{"compound": "TaS2", "space_group": "R-3m", "system": "(0001) surface, ending in S over Ta, S and S", "method": "r2SCAN+rVV10", "cleavage energy [meV/Å²]": 23.0, "tensile surface stress averaged over directions [N/m]": -0.1}
{"compound": "ZnWO4", "space_group": "C2/c", "method": "r2SCAN+rVV10", "volume [Å³ per atom]": 11.8, "experimental value": "ZnWO4 (P2/c): volume = 11.07 Å³/atom (293 K, diffraction)"}